We ran PBE on γ-FeTiH2 in Cmmm ((001) in-plane biaxial strain of -1.6%) and found that its computed band gap is 0.00 eV.

When TaO2F in P4/mmm is calculated with HSE06@PBE, the computed band gap is 3.37 eV. As measured, TaO2F (perovskite-type with empty A site, Pm-3m) has a band gap of 4.1 eV (powder, diffuse reflectance).